DFT results

- Cr1 F6 K1 (space group R-3): derived from the RPA on the spins' coupling (on r²SCAN+U's orbitals) (remark: too small to rank the orders) lead of the best antiparallel order over parallel spins by the RPA 1 meV per magnetic atom
- covellite CuS(0001) surface (space group P63/mmc): r2SCAN surface energy 0.46 J/m²
- Mo2 Na2 O7(011) surface (space group Cmce): r2SCAN surface energy 0.52 J/m²
- Sr2NiNbO6 (space group Fm-3m), (100) surface: r2SCAN surface energy 1.20 J/m²
- full-Heusler Co2FeGe(331) surface: r2SCAN surface energy 2.23 J/m²
- Sb2 Se2 Te1 (space group C2/m): r2SCAN formation energy -0.23 eV per atom
- Sn5Se6 (space group C2/m), (110) surface: r2SCAN surface energy 0.14 J/m²
- Ga1 Na1 O6 Si2 (space group C2/c): a learned potential, at 300 K with vibrations, on a structure that the potential relaxed and DFT didn't volume at 300 K with vibrations by a learned potential 10.44 Å³ per atom [measured: volume 10.44 Å³/atom (diffraction)]
- Ge1 Pb7 Te8 (space group Fm-3m): r²SCAN+rVV10 density 7.95 g/cm³, energy above competing phases 25 meV/atom, cohesive energy 3.28 eV/atom
- Ga2 Ge1 Mg1 N4 (space group Pmn21): r2SCAN formation energy -0.69 eV per atom
- Bi2 Cu1 Fe1 O6 (space group R3): r²SCAN+U density 8.69 g/cm³, energy above competing phases 63 meV/atom
- half-Heusler TiPdSn: HSE06 calculated least direct gap 1.65 eV, calculated band gap with spin-orbit coupling 0.71 eV
- chalcopyrite-type LiPN2: DD-RSH-CAM calculated excess of the least direct gap over the band gap by DD-RSH-CAM 0.91 eV
- As1 Na1 Te2 (space group C2): r²SCAN+rVV10 net magnetic moment 0.00 μB per atom
- Bi4SiTe7 (space group P-3m1): rev-vdW-DF2 net magnetic moment 0.00 μB per atom
- Cr1 La1 O3 (space group Pnma): r2SCAN net magnetic moment 0.00 μB per atom
- Co3Ga2Sn2 (space group Immm): PBEsol+DMFT at 600 K with a fixed double counting magnetic ions' share of the states at the poorer edge of the gap by DMFT, taken as 0 if there is no gap or a wide band sets it 0.00 %, mean lasting moment of the Co atoms by DMFT 0.24 μB
- CaGaSn (space group P63/mmc): r2SCAN shear modulus 34 GPa, Young's modulus 81 GPa
- CoPt3O6 (space group Cmmm), (111) surface: r2SCAN surface energy 1.65 J/m²
- Bi5 Rb1 Ti3 (space group P6/mmm), NM calculation: r²SCAN+rVV10 density 7.96 g/cm³, cohesive energy 3.51 eV/atom, states at Fermi level 0.504 per eV per atom
- CaIrSi2 (space group Cmcm): r2SCAN density of Ir d states at the Fermi level 0.3875 per eV per Ir atom
- Mg1 Na4 Se6 Si2(110) surface (space group C2): r2SCAN surface energy 0.37 J/m²
- MgZn3S4 (space group P-43m): r2SCAN shear modulus 30 GPa, Young's modulus 80 GPa
- Ca1 Cu2 O2 (space group I41/amd): r²SCAN+rVV10 volume 12.8 Å³ per atom
- Ag1 Ba1 F1 Te1 (space group P4/nmm): r2SCAN density 6.48 g/cm³, energy above competing phases -46 meV/atom, cohesive energy 4.21 eV/atom
- Co1 Hf2(111) surface (space group Fd-3m), NM calculation: r2SCAN surface energy 2.04 J/m²
- Fe5 Ir3(221) surface (space group Cmmm): r2SCAN work function 4.94 eV
- Nb5Pd4As4 (space group I4/m): r2SCAN net magnetic moment 0.00 μB per atom
- Bi2 Mo4 O16 Ra1 (space group C2/c): r²SCAN+rVV10 volume 14.4 Å³ per atom
- Ca5Ni3 (space group I4/mcm): r2SCAN bulk modulus 38 GPa
- Mg2Sn2As3P (space group C2): AFQMC on cohesion (against r²SCAN+rVV10) correction by AFQMC to the cohesive energy -0.11 eV per atom
- Ag1 Pd2 Se3 (space group P-3m1): r²SCAN+rVV10 volume 20.0 Å³ per atom